Simulation summary

According to MACE-MPA-0 (machine-learned potential), tetragonal LaPd₆Pb intermetallic in P4/mmm, No. 123 has a volume of 18.3 Å³ per atom.
At the TM level, higher manganese silicide Mn₄Si₇ (under uniaxial strain of +0.8% in the [001] direction) (remark: doubtful: the cell isn't fully relaxed) shows a volume of 11.6 Å³ per atom. When unstrained Mn4Si7 (P-4c2) is measured, the volume is 12.16 Å³/atom (diffraction).
According to DFT-r2SCAN, hexagonal ZrTiGe (zirconium titanium germanide) in P6̄2m, No. 189 (5 GPa) has a volume of 18.0 Å³ per atom.
According to DFT-PBEsol, trigonal Nb₃TiC₂P₂ in P3m1, No. 156 has a volume of 13.0 Å³ per atom.
According to DFT-PBEsol, hexagonal TaNi₃ intermetallic in P6₃/mmc, No. 194 has a volume of 11.9 Å³ per atom. When TaNi3 (Pmmn) is measured, the volume is 12.22 Å³/atom (diffraction).
According to DFT-r2SCAN, tetragonal CoFe₂Zn intermetallic in P4mm, No. 99 has a volume of 12.0 Å³ per atom.
According to Tersoff (force field), rhombohedral CSi₅ in R32, No. 155 (-0.5% (0001) biaxial strain) has a volume of 15.7 Å³ per atom.
At the DFT-HSE06 level, triclinic CsHg intermetallic in P1̄, No. 2 shows a volume of 52.8 Å³ per atom.
According to DFT-r2SCAN, CdInSbSe in R3m has a volume of 32.2 Å³ per atom.
According to DFT-PBEsol, trigonal barium zinc oxide in P3₁21, No. 152 (under uniaxial strain of -1% in the [0001] direction) has a volume of 16.4 Å³ per atom. In experiments on unstrained BaZnO2 (P3121), the volume is 17.00 Å³/atom (diffraction).
According to rVV10, C6Cl6 in P21/c has a volume of 18.2 Å³ per atom.
According to HISS+SOC, tetragonal Pb₃Zn₂S₅ (lead zinc sulfide) in I4/mmm, No. 139 has a volume of 23.0 Å³ per atom.
According to PET-MAD-S 1.6 (machine-learned potential), cassiterite (tin(IV) oxide) (under uniaxial strain of +0.8% in the [110] direction) has a volume of 12.2 Å³ per atom. In the lab, unstrained SnO2 (P42/mnm) shows a volume of 11.92 Å³/atom (diffraction).
According to DFT-r2SCAN, monoclinic Al₅NAs₂Sb₂ in Cm, No. 8 has a volume of 23.0 Å³ per atom.
At the DFT-r2SCAN level, rhombohedral MgAgCl₃ (magnesium silver chloride) in R3̄, No. 148 shows a volume of 22.2 Å³ per atom.
At the rev-vdW-DF2 level, monoclinic Zr₃S₃Se₂Te in Cm, No. 8 shows a volume of 24.9 Å³ per atom.
According to DFT-r2SCAN, monoclinic RhCo₆ intermetallic in C2/m, No. 12 (+1% (001) biaxial strain) has a volume of 11.6 Å³ per atom.
At the PBEsol+D3 level, ilmenite-type zinc tin trioxide (under uniaxial strain of -2% in the [0001] direction) shows a volume of 11.3 Å³ per atom.
According to rVV10, triclinic C₆H₁₂Se₂ in P1̄, No. 2 has a volume of 10.3 Å³ per atom.
According to DFT-r2SCAN, CoGa2O6 in Pnnm (no spin) has a volume of 9.9 Å³ per atom.
According to rev-vdW-DF2, rhombohedral Bi₃SbSTe₅ in R3m, No. 160 has a volume of 32.6 Å³ per atom.
According to DFT-r2SCAN, Ni3AgCu2Al2 in R3m has a volume of 12.3 Å³ per atom.
According to DFT-r2SCAN, Hf3Ta4TiSi4 in Amm2 has a volume of 16.8 Å³ per atom.
At the SevenNet-0 (machine-learned potential) level, Mn3Si in Pm-3n (at 2 GPa) shows a volume of 10.9 Å³ per atom. In experiments on Mn3Si (Fm-3m) at ambient pressure, the volume is 11.67 Å³/atom (diffraction).